Simulation summary

MgCdHgZnO4 (Cm); MACE-MPA-0 (machine-learned potential); incompressibility 100 GPa
Nb₄N₂PAs (P6̄m2); DFT (LDA); V/N 13.2 Å³ per atom
Sr₂Ge₃Al (P6̄m2); DFT-HSE06; elastic stiffness coefficient c11 62.88 GPa; elastic stiffness coefficient c12 80.95 GPa; elastic stiffness coefficient c13 16.13 GPa; elastic stiffness coefficient c33 71.66 GPa; elastic stiffness coefficient c44 33.16 GPa
MAX-phase Mo₂GaC, biaxial ε∥ = -1%, (0001) plane; DFT-HSE06; computed energy band gap 0.00 eV [experiment: unstrained Mo2GaC (P63/mmc): band gap 0 eV (a metal, no gap)]
SrRh₃Zn₂ (P6/mmm); PBEsol+SOC; computed energy band gap 0.00 eV
ZnHfO₃ (R3c), uniaxial strain ε = -0.75% along [11̄00]; DFT-r2SCAN (remark: without LO-TO splitting); maximum zone-center phonon frequency (no LO-TO splitting) 761 cm^-1
Ni₂AgAu (P2/m); DFT-r2SCAN; average distance from the Ni site to its 12 nearest neighbors 2.720 Å
Pt₃Pd (Pm3̄m); PET-OMat-S (machine-learned potential); formation energy -0.04 eV per atom
In₂Al₂NSb₃ (R3m); DFT-r2SCAN; lowest ω_opt(Γ) (< 0 if imaginary) -191.6 cm^-1
MgTiPt₆ (P4/mmm); EAM (force field); elastic stiffness coefficient c44 57.30 GPa; ν_VRH 0.398; polycrystalline longitudinal sound velocity 3.992 km s⁻¹; transverse acoustic velocity vT in polycrystalline form 1.644 km s⁻¹; Debye temperature derived from elastic moduli 221.8 K
CaWO4 (I41/amd); M06-SX; computed energy band gap 6.59 eV
Zr₂NbCN (C2); DFT-r2SCAN; V/N 14.1 Å³ per atom
AgPbBr₃ (Pm); HSEsol; V/N 36.0 Å³ per atom
InAl₂NAs₂ (I4̄m2), biaxial ε∥ = +3%, (001) plane; SCAN+rVV10; V/N 19.3 Å³ per atom
Ru₅Al (P6̄m2); r2SCAN+rVV10; density of states within about 0.2 eV of the Fermi energy 0.700 states/eV per atom
ordered GaSe₀.₅S₀.₅ (R3m), uniaxial strain ε = +0.5% along [11̄00]; SevenNet-l3i5+D3(BJ) (machine-learned potential); strain energy 0.131 meV/atom; uniaxial stress σ (positive in tension) 0.367 GPa
RbKNaAs (P63mc); DFT (LDA) (remark: doubtful: the gap is so narrow that the bands may be inverted); mh* (harmonic average over directions) 0.818 m₀
FeAuF₆ (R3̄); LDA+U; largest local magnetic moment (spin contribution) 4.002 μB
TeSe₃O (P1), biaxial ε∥ = -2%, (010) plane; DFT-HSE06; computed smallest direct gap 2.307 eV
Ga4AlAs3Sb2 (R3m); HISS; V/N 24.8 Å³ per atom
Ca2Zn3S4Se (I-4m2); r2SCAN+D4; V/N 23.9 Å³ per atom
AgAlGeS₄ (I4̄); DFT-HSE06; computed energy band gap 3.21 eV
NaYAs2O7 (C2), +2% uniaxial strain along [100], other dimensions held; DFT-r2SCAN; computed smallest direct gap 4.598 eV
gold difluoride (AuF₂) (Cmce), +2% uniaxial deformation along [001], cell otherwise fixed; r2SCAN+D3(BJ); density of states within about 0.2 eV of the Fermi energy 0.439 states/eV per atom; strain energy 1.017 meV/atom; uniaxial stress σ (positive in tension) 1.069 GPa